{"formula": "MgZnO2", "sg": "P4/nmm", "xc": "r2SCAN", "a [Å]": 2.999, "unit cell dimension c [Å]": 8.475, "mass density [g/cm3]": 5.303, "mean nearest-neighbor separation [Å]": 2.101, "shortest center-to-vertex distance in the O coordination polyhedron [Å]": 2.094, "longest O–neighbour distance in the first coordination sphere [Å]": 2.145}
{"formula": "Ir3LaPt2", "sg": "P6/mmm, no. 191", "xc": "PBEsol", "a [Å]": 5.329, "unit cell dimension c [Å]": 4.325, "mass density [g/cm3]": 17.26, "mean nearest-neighbor separation [Å]": 2.724}
{"formula": "Zr3Au3Cu2", "sg": "P-62m", "xc": "PBEsol", "a [Å]": 6.858, "unit cell dimension c [Å]": 3.447, "mass density [g/cm3]": 11.73, "mean nearest-neighbor separation [Å]": 2.660}
{"formula": "In3GaSe2S2", "sg": "R3m", "xc": "r²SCAN+D3(BJ)", "a [Å]": 3.875, "unit cell dimension c [Å]": 49.20, "mass density [g/cm3]": 4.953, "mean nearest-neighbor separation [Å]": 2.537, "shortest center-to-vertex distance in the S coordination polyhedron [Å]": 2.523, "longest S–neighbour distance in the first coordination sphere [Å]": 2.525}
{"formula": "MoTaW2", "sg": "Immm, no. 71", "case": "P = 8 GPa", "xc": "r2SCAN", "a [Å]": 3.159, "lattice parameter b [Å]": 4.456, "unit cell dimension c [Å]": 8.994, "mass density [g/cm3]": 16.91, "mean nearest-neighbor separation [Å]": 2.722, "shortest center-to-vertex distance in the Ta coordination polyhedron [Å]": 2.731}
{"formula": "FrSe2Y", "sg": "R-3m, no. 166", "case": "uniaxially strained by -1.6% along [11-20]", "xc": "HSE06", "a [Å]": 4.258, "unit cell dimension c [Å]": 25.53, "mass density [g/cm3]": 5.900, "mean nearest-neighbor separation [Å]": 3.078, "shortest center-to-vertex distance in the Fr coordination polyhedron [Å]": 3.647, "longest Fr–neighbour distance in the first coordination sphere [Å]": 3.650}
{"formula": "CaCu5-type Pt5Sr", "xc": "r2SCAN", "a [Å]": 5.449, "unit cell dimension c [Å]": 4.359, "mass density [g/cm3]": 15.75, "mean nearest-neighbor separation [Å]": 2.764, "shortest center-to-vertex distance in the Sr coordination polyhedron [Å]": 3.146, "longest Sr–neighbour distance in the first coordination sphere [Å]": 3.489, "expt.": "a = 5.397, c = 4.364 Å (diffraction), density 16.14 g/cm³ (Cu5Ca type)"}
{"formula": "In2N5Sc2Y", "sg": "Cm, no. 8", "case": "+4.5% biaxial strain parallel to (001)", "xc": "r2SCAN", "a [Å]": 11.37, "lattice parameter b [Å]": 3.440, "unit cell dimension c [Å]": 8.017, "mass density [g/cm3]": 5.983, "mean nearest-neighbor separation [Å]": 2.229, "shortest center-to-vertex distance in the Sc coordination polyhedron [Å]": 2.168}
{"formula": "Ti7TaC4", "sg": "R3m", "xc": "r2SCAN", "a [Å]": 6.111, "unit cell dimension c [Å]": 14.93, "mass density [g/cm3]": 5.821, "mean nearest-neighbor separation [Å]": 2.101}
{"formula": "AuPd3", "sg": "R-3m, no. 166", "xc": "r2SCAN", "a [Å]": 5.596, "unit cell dimension c [Å]": 6.877, "mass density [g/cm3]": 13.79, "mean nearest-neighbor separation [Å]": 2.798, "average distance between Au and its 12 nearest neighbours [Å]": 2.801}
{"formula": "Sr2SSe", "sg": "P4/mmm", "xc": "r2SCAN", "a [Å]": 4.361, "unit cell dimension c [Å]": 6.168, "mass density [g/cm3]": 4.052, "mean nearest-neighbor separation [Å]": 3.084}
{"formula": "S4SbY", "sg": "P2/m, no. 10", "xc": "r²SCAN+D3(BJ)", "a [Å]": 5.838, "lattice parameter b [Å]": 3.765, "unit cell dimension c [Å]": 6.652, "mass density [g/cm3]": 3.849, "mean nearest-neighbor separation [Å]": 2.562, "average distance between Y and its 6 nearest neighbours [Å]": 2.729}
{"formula": "NaAlSe2", "sg": "P-3m1", "xc": "r2SCAN", "a [Å]": 3.741, "unit cell dimension c [Å]": 6.899, "mass density [g/cm3]": 4.128, "mean nearest-neighbor separation [Å]": 2.677}
{"formula": "BiIn2Ni4SbTi4", "sg": "I-4, no. 82", "xc": "HSE06", "a [Å]": 5.913, "unit cell dimension c [Å]": 11.85, "mass density [g/cm3]": 7.908, "mean nearest-neighbor separation [Å]": 2.537, "shortest center-to-vertex distance in the Ti coordination polyhedron [Å]": 2.511, "longest Ti–neighbour distance in the first coordination sphere [Å]": 3.032}
{"formula": "AlTe", "sg": "R-3m", "xc": "r²SCAN+D3(BJ)", "a [Å]": 4.093, "unit cell dimension c [Å]": 25.92, "mass density [g/cm3]": 4.095, "mean nearest-neighbor separation [Å]": 2.609}
{"formula": "CdIn4SSb4", "sg": "R3m, no. 160", "xc": "r2SCAN", "a [Å]": 4.572, "unit cell dimension c [Å]": 55.34, "mass density [g/cm3]": 5.424, "mean nearest-neighbor separation [Å]": 2.743}
{"formula": "L21 Au2InLu", "xc": "r2SCAN", "a [Å]": 6.863, "mass density [g/cm3]": 14.05, "mean nearest-neighbor separation [Å]": 2.972, "expt.": "a = 6.822 Å (Heusler type, 298 K, cubic cell doubled relative to CsCl cell)"}
{"formula": "Fe4NbPd", "sg": "F-43m, no. 216", "xc": "r2SCAN", "a [Å]": 6.820, "mass density [g/cm3]": 8.851, "mean nearest-neighbor separation [Å]": 2.538}
{"formula": "AsGaIn2PSb", "sg": "P1, no. 1", "xc": "r2SCAN", "a [Å]": 4.259, "lattice parameter b [Å]": 6.045, "unit cell dimension c [Å]": 7.381, "mass density [g/cm3]": 5.302, "mean nearest-neighbor separation [Å]": 2.507, "average distance between As and its 4 nearest neighbours [Å]": 2.585}
{"formula": "ZrTiGeS6", "sg": "P3m1", "xc": "r²SCAN+rVV10", "a [Å]": 3.504, "unit cell dimension c [Å]": 17.40, "mass density [g/cm3]": 3.626, "mean nearest-neighbor separation [Å]": 2.470}
{"formula": "orthorhombic Br3CsPb", "sg": "Pnma, no. 62", "xc": "r2SCAN", "a [Å]": 9.850, "lattice parameter b [Å]": 4.612, "unit cell dimension c [Å]": 16.94, "mass density [g/cm3]": 5.005, "mean nearest-neighbor separation [Å]": 3.116, "shortest center-to-vertex distance in the Br coordination polyhedron [Å]": 2.864, "expt.": "a = 5.874 Å (perovskite, on the paper's own axes), density 4.87 g/cm³ (orthorhombic, 300 K)"}
{"formula": "ordered LaAl0.5Ga0.5", "sg": "C2, no. 5", "xc": "r2SCAN", "a [Å]": 4.645, "lattice parameter b [Å]": 11.59, "unit cell dimension c [Å]": 4.284, "mass density [g/cm3]": 5.394, "mean nearest-neighbor separation [Å]": 2.949, "average distance between Ga and its 2 nearest neighbours [Å]": 2.622}
{"formula": "cubic Na3S4Sb", "xc": "HSE06", "a [Å]": 7.201, "mass density [g/cm3]": 2.837, "mean nearest-neighbor separation [Å]": 2.566, "expt.": "a = 7.191 Å (cubic)"}
{"formula": "ordered Cd0.25Zn0.75S", "sg": "R3m, no. 160", "case": "P = 3 GPa", "xc": "r2SCAN", "a [Å]": 3.826, "unit cell dimension c [Å]": 38.15, "mass density [g/cm3]": 4.499, "mean nearest-neighbor separation [Å]": 2.326, "shortest center-to-vertex distance in the S coordination polyhedron [Å]": 2.293, "longest S–neighbour distance in the first coordination sphere [Å]": 2.492}